{"compound": "Mn4Nb2O9", "space_group": "P-3c1", "system": "on the r2SCAN structure", "method": "hybrid DFT (HSE06)", "remark": "on the structure from r²SCAN, of the electrons alone, at long wavelengths", "refractive index": 2.17, "birefringence": 0.0775}
{"compound": "wurtzite aluminium nitride", "system": "with r2SCAN cell and atomic positions", "method": "r2SCAN with independent particles and r2SCAN's gap, at long wavelengths", "refractive index": 2.05, "birefringence": 0.0404, "lab value": "refractive index = 2.154 (at 589 nm)"}
{"compound": "paraelectric antimony sulphoiodide", "system": "r2SCAN+rVV10 optimized structure", "method": "DFT (r2SCAN)", "remark": "of the electrons alone, at long wavelengths", "refractive index": 3.01, "birefringence": 0.952, "lab value": "SbSI (phase not stated): refractive index = 2.7 (single crystal, least principal value, typical value)"}
{"compound": "Bi12GeO20", "space_group": "I23", "system": "on the r2SCAN structure", "method": "r2SCAN with independent particles and HSE06's gap, at long wavelengths", "refractive index": 2.32, "birefringence": 0.000, "lab value": "refractive index = 2.53 (single crystal, at 633 nm)"}
{"compound": "dolomite calcium magnesium dicarbonate", "method": "DFT (r2SCAN)", "remark": "of the electrons alone, at long wavelengths", "refractive index": 1.63, "birefringence": 0.172, "lab value": "refractive index = 1.61 (dolomite, powder, mean index), size of the birefringence = 0.179 (dolomite, single crystal, at 589 nm, maximum birefringence)"}
{"compound": "cubic perovskite barium lithium fluoride", "method": "RPBE", "remark": "of the electrons alone, at long wavelengths", "refractive index": 1.58, "birefringence": 0.000, "lab value": "refractive index = 1.544 (at 632.8 nm)"}
{"compound": "α-bismuth orthoniobate", "method": "DFT (PBE)", "remark": "of the electrons alone, at long wavelengths", "refractive index": 2.43, "birefringence": 0.109}
{"compound": "chalcopyrite zinc germanium diphosphide", "system": "with r2SCAN cell and atomic positions", "method": "hybrid DFT (HSE06)", "remark": "on the structure from r²SCAN, of the electrons alone, at long wavelengths", "refractive index": 3.11, "birefringence": 0.0361, "lab value": "refractive index = 3.14 (at 2300 nm), size of the birefringence = 0.04 (at 10600 nm)"}
{"compound": "B1 rubidium fluoride", "method": "r2SCAN0", "remark": "of the electrons alone, at long wavelengths", "refractive index": 1.40, "birefringence": 0.000, "lab value": "refractive index = 1.398 (at 589.3 nm, immersion method)"}
{"compound": "NaV2O5", "space_group": "Pmmn", "system": "on the r2SCAN+U structure", "method": "r2SCAN+U with independent particles and r2SCAN+U's gap", "remark": "at long wavelengths", "refractive index": 2.74, "birefringence": 1.44}
{"compound": "c-boron monoarsenide", "method": "DFT (PBEsol)", "remark": "of the electrons alone, at long wavelengths", "refractive index": 3.14, "birefringence": 0.000, "lab value": "refractive index = 3.04 (zincblende, at 908 nm)"}
{"compound": "gadolinium orthoaluminate perovskite", "space_group": "#62", "system": "geometry from r2SCAN with Grimme's D3 correction", "method": "hybrid DFT (HSE06)", "remark": "on the structure from r²SCAN+D3, of the electrons alone, at long wavelengths", "refractive index": 1.98, "birefringence": 0.0286}